| formula | symmetry | case | functional | remark | result | expt. |
|---|---|---|---|---|---|---|
| WNbB4 | P-6m2 | neutral Nb vacancy (V_Nb), 48-atom supercell | r2SCAN meta-GGA | - | density of electronic states g(E) within roughly 0.4 eV on either side of the Fermi level 0.224 states/eV per atom | - |
| CsCl-type ruthenium aluminide | - | (1 1 0) facet, 4.2-Å-thick slab | DFT (PBE) | - | specific surface energy 2.37 J/m² | - |
| Al3Ga3As3SbP2 | P31m | Si incorporated on the Ga sublattice (Si_Ga), sublattice concentration 1/9 | WC | doubtful: it includes the strain energy of another functional's geometry | substitutional energy 1.18 eV | - |
| YIn2GaN4 | Cm | (010) surface, 8.9 Å film | RPBE | - | electron affinity χ 3.51 eV | - |
| C15b AuBe5 | - | Si incorporated on the Be sublattice (Si_Be) (6-fold site), dopant: Si, 20% | WC | - | density of electronic states g(E) within roughly 0.4 eV on either side of the Fermi level 0.259 states/eV per atom | - |
| chalcopyrite-type zinc silicon phosphide | - | - | HSE06@PBE | - | calculated electronic band gap 2.05 eV | band gap = 2.1 eV (chalcopyrite) |
| Mg2Li3 | C2/m | (1 0 0) facet, 14.4-Å-thick slab | PBE+D3(BJ) | doubtful: it includes the strain energy of another functional's geometry | specific surface energy 0.97 J/m² | - |
| ordered NiGe0.5Si0.5 | - | thin film exposing the (001) face, slab thickness of about 12 Å, indexed in the ordered cell, Ge atoms nearest the surface replaced with Hf | DFT (PBE) | - | average nearest-neighbor distance 2.329 Å; vertical height h between the lowest and highest atoms 10.60 Å; nearest-neighbour separation between a substitutional atom and the host film 2.452 Å | - |
| NiCoFe | I4mm | (1 0 0) facet, 4.9-Å-thick slab | DFT (PBEsol) | - | specific surface energy 2.80 J/m² | - |
| TiWO4 | P2/c | - | DFT (PBE) | - | density of electronic states g(E) within roughly 0.4 eV on either side of the Fermi level 0.348 states/eV per atom | - |
| CdScMgSr | - | thin film exposing the (110) face, ~8 Å thick, outermost Sr replaced by Ba | DFT (PBE) | - | work function 2.83 eV | - |
| Ta2ScLaO8 | C222 | - | DFT (PBEsol) | - | mean interatomic distance between lanthanum and its 6 nearest neighbouring atoms 2.378 Å | - |
| AlCo | P-6m2 | - | CHGNet 0.3.0 (machine-learned potential) | - | V/N 12.4 Å^3/atom | - |
| NiCoHfSi2 | I-4m2 | - | DFT-LDA | doubtful: it includes the strain energy of another functional's geometry | enthalpy of formation -0.83 eV atom⁻¹ | - |
| AlGaInN3 | P21 | (1 0 0) facet, 9.8-Å-thick slab | PBEsol+D3(BJ) | - | calculated electronic band gap 1.34 eV | - |
| orthorhombic bismuth selenide | - | (1 0 0) facet, 11.7-Å-thick slab | optB86b-vdW | - | calculated electronic band gap 0.99 eV | bulk Bi2Se3 (trigonal layered, R-3m): band gap = 0.2 eV (optical measurement) |
| PbSiO4 | Pmn21 | - | HSE06@PBE | - | calculated electronic band gap 1.59 eV | - |
| FeCoB2 | Pmn21 | (100) surface, 9.0 Å film | MACE-MPA-0 (machine-learned potential) | - | specific surface energy 2.74 J/m² | - |
| stishovite (silica) | P42/mnm | (1 1 0) facet, 11.9-Å-thick slab | DFT (PBE) | - | valence band maximum below the vacuum level 7.84 eV | SiO2 (amorphous): ionisation energy = 9.4 eV |
| Zn2MgCd3Te6 | P31m | - | DFT (PBEsol) | - | V/N 31.9 Å^3/atom | - |
| W2VGe2Si4 | Fmmm | - | PET-MAD-S 1.6 (machine-learned potential) | - | bulk modulus 183 GPa | - |
| BiSb3Se2Te2S2 | - | two-dimensional structure | PW91 | - | calculated electronic band gap 0.66 eV | - |
| ZrSSe | P3m1 | - | PBE+D3(BJ) | - | m_h* (harmonic average over directions) 0.358 m₀ | - |
| Sr2Ag2AsPb | P-6m2 | (11-20) facet, 9.4-Å-thick slab | MACE-MPA-0 (machine-learned potential) | - | specific surface energy 0.59 J/m² | - |